Simulation summary

rhombohedral ordered Al1.5Ga0.5S3 (R3, no. 146), +2.25% uniaxial strain along [0001] by GW (G0W0@PBE) → theoretical band gap 2.65 eV
orthorhombic BaPbO3 (Imma, no. 74), started as Imma by MACE-MPA-0 (machine-learned potential) → volume 16.4 Å³/atom; vs experiment: volume 15.44 Å³/atom (diffraction)
tetragonal Fe7CoPdNi5 (P4mm, no. 99), -0.5% biaxial strain in the (001) plane by vdW-DF-C09 → density of states within about 0.4 eV of the Fermi level 0.932 states/eV per atom, spin polarisation near the Fermi level -24.30 %, largest spin moment on one atom 2.617 μB
orthorhombic ordered Mg0.75Cd0.125Zn0.125Se (Cmmm, no. 65), -0.5% biaxial strain in the (100) plane by HSE06@PBE → theoretical band gap 1.17 eV
rock-salt ZrC (Fm-3m, no. 225) by PET-OMAD-S (machine-learned potential) → shear modulus (Hill average) 141.9 GPa, Young's modulus (Hill average) 352.9 GPa, elastic constant C11 493.6 GPa, elastic constant C12 97.27 GPa, elastic constant C44 113.2 GPa, Poisson's ratio (Hill average) 0.244; vs experiment: shear modulus 168 GPa (average shear modulus), Young's modulus 410 GPa (cubic), C11 472 GPa (single crystal, 298 K, carbon-deficient, ZrC0.89 to ZrC0.94), C12 98.7 GPa (rock salt, single crystal), C44 159.3 GPa (cubic, single crystal, 298 K), Poisson's ratio 0.2
monoclinic Ca2GeCrO5 (Cm, no. 8) by DFT (r2SCAN) → net moment 0.15 μB/atom
rhombohedral SrPbSe2 (R-3m, no. 166) by MACE-MPA-0 (machine-learned potential) (remark: without LO-TO splitting) → top optical phonon 139 cm-1
Cr2PbGeI2, atomically thin sheet, +0.5% biaxial strain in its plane by PET-OMat-S (machine-learned potential) → energy relative to the unstrained cell 0.294 meV/atom, mean in-plane stress, positive in tension 0.375 N/m
orthorhombic GeSi2O6 (C222, no. 21), -0.5% uniaxial strain along [001] by DFT-PBE → mean electron mass 0.55 m_e
wolframite NiWO4, spins ferromagnetic by DFT (LDA) → largest spin moment on one atom 1.522 μB; vs experiment: NiWO4 (P2/c): ordered moment 2.25 μB (single crystal, for Ni, single-crystal neutron diffraction)
monoclinic ordered CdBiS2I0.5Br0.5 (Cm, no. 8), +3.6% biaxial strain in the (001) plane by PET-OMAD-S (machine-learned potential) → volume 26.2 Å³/atom
tetragonal ordered Ge2.5Si0.5N4 (I-4, no. 82), +2.4% biaxial strain in the (001) plane by DFT-PBEsol → volume 11.2 Å³/atom
trigonal ordered Ge0.2Si0.8C (P3m1, no. 156), on the lattice of SnSi4C5 by GFN1-xTB (tight binding) → hole mass (harmonic mean over directions) 0.837 m_e
ThCoGa4 (Cmcm), -1.5% uniaxial strain along [001] by DFT-PBEsol → energy relative to the unstrained cell 1.296 meV/atom, uniaxial stress, positive in tension -1.728 GPa
trigonal Al3P2As (P3m1, no. 156), +1.5% uniaxial strain along [0001], other dimensions held by GFN1-xTB (tight binding) (remark: without LO-TO splitting) → top optical phonon 398 cm-1
trigonal IrRuNiAl3 (P3m1, no. 156) by MACE-MPA-0 (machine-learned potential) → volume 13.2 Å³/atom
trigonal TlAuSnF6 (P3m1, no. 156) by MS2 (remark: doubtful: it includes the strain energy of another functional's geometry) → energy of formation -1.67 eV/atom
Mg3Zn5O8 (Pm) by PW91 → hole mass (harmonic mean over directions) 0.768 m_e
tetragonal AlCu (P4/mmm, no. 123) by DFT (r2SCAN) → volume 13.0 Å³/atom; vs experiment: AlCu (C2/m): volume 14.03 Å³/atom (diffraction)
trigonal TlAlPAs (P3m1, no. 156) by PET-OMAD-S (machine-learned potential) (remark: without LO-TO splitting) → top optical phonon 370 cm-1
monoclinic ordered PbZr0.6Ti0.4O3 (Cm, no. 8), -1% uniaxial strain along [100] by PET-OMAD-S (machine-learned potential) → volume 13.6 Å³/atom
cubic RbAlO2 (Fd-3m, no. 227), +3% biaxial strain in the (110) plane, other dimensions held by HSE06@PBE → theoretical band gap 4.61 eV
trigonal VW2MoS8 (P3m1, no. 156) by rSCAN → density of states within about 0.4 eV of the Fermi level 0.086 states/eV per atom, spin polarisation near the Fermi level -34.74 %, largest spin moment on one atom 0.953 μB
C54 TiSi2 (Fddd, no. 70), -1.5% biaxial strain in the (010) plane by optB86b-vdW → density of states within about 0.2 eV of the Fermi level 0.363 states/eV per atom
monoclinic LiBi2NbO6 (Pm, no. 6), +3% biaxial strain in the (010) plane, other dimensions held by DFT-PBEsol (remark: doubtful) → mean electron mass 0.86 m_e
trigonal ordered In0.25Ga0.75Se0.5S0.5 (P3m1, no. 156), +3% biaxial strain in the (0001) plane, other dimensions held by PET-OMat-S+D3(BJ) (machine-learned potential) → energy relative to the unstrained cell 14.72 meV/atom, mean in-plane stress, positive in tension 3.038 GPa
L12 PdCu3 by DFT-PBE (remark: doubtful) → mean Fermi velocity 6.240 10⁵ m/s
cubic AgCo3 (Pm-3m, no. 221) by DFT (r2SCAN) → net moment 1.45 μB/atom
tetragonal ThGeO4 (I41/a, no. 88), +0.75% biaxial strain in the (001) plane by HSE03 → theoretical band gap 5.75 eV
orthorhombic Lu6Co2Sn (Immm, no. 71) by DFT-PBE → volume 23.4 Å³/atom
TiS2 (P63/mmc), -1.5% uniaxial strain along [0001], other dimensions held by GFN1-xTB (tight binding) (remark: doubtful: it relaxed to a cell whose proportions differ from the given one's by over 8%) → energy relative to the unstrained cell 1.192 meV/atom, uniaxial stress, positive in tension -1.561 GPa
InAlPSb (P3m1), +2% biaxial strain in the (10-10) plane, other dimensions held by PW91 → density of states within about 0.2 eV of the Fermi level 0.077 states/eV per atom, energy relative to the unstrained cell 8.616 meV/atom, mean in-plane stress, positive in tension 2.277 GPa